DFT results

Within WC, InGa2Al3As6(010) surface (Cm, monoclinic) (thickness t = 18.3 Å) is found to have an ionization potential of 5.0 eV.
Within PBE, a neutral N-site vacancy (site 3 of 3) in Zr3CN2 (P-1, triclinic) (24-atom supercell) is found to have a D(E) averaged from about 0.4 eV below to about 0.4 eV above E_F of 0.307 states/eV per atom.
IrCo2Ni(110) surface (Pmmm, orthorhombic) (thickness t = 8.4 Å) was studied in r2SCAN (remark: not the ground state), where its magnetic moment per atom equals 1.4 Bohr magnetons per atom.
Li at the Zn position in kesterite Cu2ZnSnS4 (on 1 of 4 sublattice sites) was studied in LDA, where its computed largest spacing between adjacent energy levels near the Fermi level equals 0.435 eV and its computed electronic gap between occupied and empty levels equals 0.000 eV.
Within WC, NaLiZn3Te4 (P-43m, cubic) is found to have a cell volume per atom of 27 Å3/atom.
Within PBE, NbCo2SbS2 (Pmn2_1, orthorhombic) (remark: doubtful: it includes the strain energy of another functional's geometry) is found to have an E_f of -0.2 eV/atom.
ordered Sc0.5In0.5N (P4/mmm, tetragonal) was studied in HSE06, where its computed band gap equals 1.4 eV.
A neutral Br-on-Cl antisite in Li6O2ClBr (P4/mmm, tetragonal) (40-atom supercell, referenced to the pure elements) was studied in PBEsol, where its E_f equals 0.5 eV.
Experimentally, MgGeN2 (Pna21) has a band gap of 4.28 eV (film, optical transmittance). orthorhombic MgGeN2(100) surface (thickness t = 11.1 Å) was studied in HSE06@PBE, where its computed band gap equals 2.5 eV.
Within LDA, MgCdZn2S4(010) surface (Cm, monoclinic) (thickness t = 9.8 Å) is found to have a computed minimum direct band gap of 2.250 eV.
CoRhAl (P3m1, trigonal) was studied in AM05, where its D(E) averaged from about 0.2 eV below to about 0.2 eV above E_F equals 0.888 states/eV per atom, its average band velocity magnitude at E_F equals 2.900 10⁵ m/s, its spin polarisation of the electronic states near the Fermi level equals -34.33 % and its largest on-site spin moment equals 0.907 μB.
Within PBE+D3(BJ), a sheet of NaSbSeTe (Pmn21) (2 layers) is found to have a ⟨d_NN⟩ of 2.763 angstrom, a separation of the outermost nuclei along the surface normal of 21.97 angstrom and an average layer spacing d_avg of 12.46 angstrom.
Si substituting for P in ZnGeP2 (P-4m2) (1 in 16) was studied in PBEsol, where its length of lattice vector a equals 3.807 angstrom, its c-axis length equals 5.467 angstrom, its avg. dopant–NN distance (4 neighbors) equals 2.365 angstrom and its change in cell volume per atom equals 0.379 %.
A two-dimensional structure of ordered SnS1.8Se0.2 (Cm, monoclinic) (2-layer stack) was studied in LDA, where its hole conductivity effective mass (directional harmonic mean) equals 0.448 m_0.
L11 PtCo(11-20) surface (thickness t = 6.8 Å) was studied in PBEsol, where its D(E) averaged from about 0.2 eV below to about 0.2 eV above E_F equals 1.355 states/eV per atom, its spin polarisation of the electronic states near the Fermi level equals -60.40 % and its largest on-site spin moment equals 2.021 μB.
Within MACE-MPA-0 (machine-learned potential), PtNiGa2(110) surface (P4/mmm, tetragonal) (thickness t = 6.4 Å) is found to have a surface energy per unit area of 0.6 J/m2.
P substituting for N (site 2 of 4) in HfZrN2 (P-6m2) (4.17% P) was studied in PBE, where its D(E) averaged from about 0.4 eV below to about 0.4 eV above E_F equals 0.268 states/eV per atom.
A sheet of WMoS2Se2 (Pm) (2 layers) was studied in LDA (remark: doubtful), where its ionization potential equals 4.7 eV.
The (110) surface of WMo (Cmme) (6.4 Å film) was studied in PBEsol, where its D(E) averaged from about 0.2 eV below to about 0.2 eV above E_F equals 1.047 states/eV per atom.
SrPbZrTiO6 (I-4, tetragonal) was studied in MACE-MPA-0 (machine-learned potential), where its E_f equals -2.9 eV/atom.
Within PBEsol, AgCrSeTe(11-20) surface (R3m, rhombohedral) (thickness t = 8.6 Å) is found to have a D(E) averaged from about 0.2 eV below to about 0.2 eV above E_F of 0.443 states/eV per atom, a spin polarisation of the electronic states near the Fermi level of 97.37 % and a largest on-site spin moment of 3.082 μB.
A neutral C interstitial in rhombohedral graphite (C) (R-3m) (32-atom cell, from the pure elements) was studied in rev-vdW-DF2, where its E_f equals 6.6 eV.
Within PBEsol, rock-salt AgI(110) surface (thickness t = 12.7 Å) is found to have an E_vac − E_CBM of 4.4 eV.
A (001)-oriented film of SiO2 (thickness ≈ 8 Å, Hf substituted for the outermost Si) was studied in PBE, where its E_vac − E_CBM equals 1.5 eV.